[DFT-PBE] Cd2Hg3SeTe4 [Imm2] (remark: without LO-TO splitting): highest zone-center phonon frequency = 155 cm⁻¹
[MACE-MPA-0+D3(BJ) (machine-learned potential)] Bi3SbSeTe5 [Cm] (remark: without LO-TO splitting): highest zone-center phonon frequency = 167 cm⁻¹
[DFT-PBEsol] LaYSi [I4/mmm] (remark: without LO-TO splitting): highest zone-center phonon frequency = 257 cm⁻¹
[DFT-PBE] ordered LiTa0.5Nb0.5O3 [R-3] (remark: without LO-TO splitting): highest zone-center phonon frequency = 868 cm⁻¹
[PET-OMat-S (machine-learned potential)] CdSnSb2 [P3m1] (remark: without LO-TO splitting): highest zone-center phonon frequency = 173 cm⁻¹
[DFT-PBE] PtNiSi [I-4m2] (remark: without LO-TO splitting): highest zone-center phonon frequency = 355 cm⁻¹
[PET-MAD-S 1.6+D3(BJ) (machine-learned potential)] YScInN3 [I4mm] (remark: without LO-TO splitting): highest zone-center phonon frequency = 594 cm⁻¹
[DFT-PBE] WGeSi [I4mm] (remark: without LO-TO splitting): highest zone-center phonon frequency = 358 cm⁻¹
[MACE-MPA-0 (machine-learned potential)] TaVH [Cm] (remark: without LO-TO splitting): highest zone-center phonon frequency = 1345 cm⁻¹
[PET-MAD-S 1.6 (machine-learned potential)] TiRuGe [P4/nmm] (remark: without LO-TO splitting): highest zone-center phonon frequency = 334 cm⁻¹
[MACE-MPA-0 (machine-learned potential)] TiSiC2 [P63mc] (remark: without LO-TO splitting): highest zone-center phonon frequency = 625 cm⁻¹
[SevenNet-l3i5 (machine-learned potential)] TaSiC2 [P3m1] (remark: without LO-TO splitting): highest zone-center phonon frequency = 734 cm⁻¹
[PET-OMat-S (machine-learned potential)] CoPt2Ni2 [Imm2] (remark: without LO-TO splitting): highest zone-center phonon frequency = 248 cm⁻¹
[DFT-PBEsol] ordered PbS0.8Se0.2 [R-3m] (remark: without LO-TO splitting): highest zone-center phonon frequency = 231 cm⁻¹
[PET-OMat-S (machine-learned potential)] SnSi2Ge3 [Cm] (remark: without LO-TO splitting): highest zone-center phonon frequency = 443 cm⁻¹
[DFT-PBEsol] NaSc2AgO4 [C2/m] (remark: without LO-TO splitting): highest zone-center phonon frequency = 538 cm⁻¹
[DFT-PBEsol] Ti2CSi [Pmc21] (remark: without LO-TO splitting): highest zone-center phonon frequency = 519 cm⁻¹
[PET-OMat-S (machine-learned potential)] ordered Hf0.4Zr0.6N [Immm] (remark: without LO-TO splitting): highest zone-center phonon frequency = 502 cm⁻¹
[PET-OMat-S (machine-learned potential)] Y2AlSnSi2 [C2/m] (remark: without LO-TO splitting): highest zone-center phonon frequency = 301 cm⁻¹
[DFT-PBEsol] VCrSe2 [P-3m1] (remark: not the ground state; without LO-TO splitting): highest zone-center phonon frequency = 234 cm⁻¹
[PET-OMat-S (machine-learned potential)] AlVC2 [P63mc] (remark: without LO-TO splitting): highest zone-center phonon frequency = 859 cm⁻¹
[PET-OMat-S (machine-learned potential)] CaV2As2 [P-3m1] (remark: without LO-TO splitting): highest zone-center phonon frequency = 311 cm⁻¹
[DFT-PBE] MnTiSb2 [P-3m1] (remark: without LO-TO splitting): highest zone-center phonon frequency = 242 cm⁻¹
[PET-OMat-S (machine-learned potential)] ordered In0.2Al0.8P0.6As0.4 [R3m] (remark: without LO-TO splitting): highest zone-center phonon frequency = 444 cm⁻¹
[PET-OMat-S+D3(BJ) (machine-learned potential)] InBPSb [P3m1] (remark: without LO-TO splitting): highest zone-center phonon frequency = 655 cm⁻¹
[MACE-MPA-0+D3(BJ) (machine-learned potential)] Sb2Te3 (diantimony tritelluride) [Pnma] (remark: without LO-TO splitting): highest zone-center phonon frequency = 157 cm⁻¹ [measured: Sb2Te3 (rhombohedral, R-3m): highest zone-centre phonon = 165 cm⁻¹ (Raman spectroscopy)]
[PET-MAD-S 1.6+D3(BJ) (machine-learned potential)] In2GaSe3 [P1] (remark: without LO-TO splitting): highest zone-center phonon frequency = 262 cm⁻¹
[PET-MAD-S 1.6 (machine-learned potential)] TiTaAgAl3 [Amm2] (remark: without LO-TO splitting): highest zone-center phonon frequency = 335 cm⁻¹
[MACE-MPA-0+D3(BJ) (machine-learned potential)] Ga2Al2GeO8 [C2/m] (remark: without LO-TO splitting): highest zone-center phonon frequency = 784 cm⁻¹
[PET-OMat-S (machine-learned potential)] CrPtTe2 [P-3m1] (remark: without LO-TO splitting): highest zone-center phonon frequency = 183 cm⁻¹
[EAM (force field)] CoCuAl2 [Pmn21] (remark: doubtful: it relaxed to a cell whose proportions differ from the given one's by over 8%; without LO-TO splitting): highest zone-center phonon frequency = 319 cm⁻¹
[PET-OMat-S (machine-learned potential)] CoCuSi2 [Pmn21] (remark: doubtful: it relaxed to a cell whose proportions differ from the given one's by over 8%; without LO-TO splitting): highest zone-center phonon frequency = 397 cm⁻¹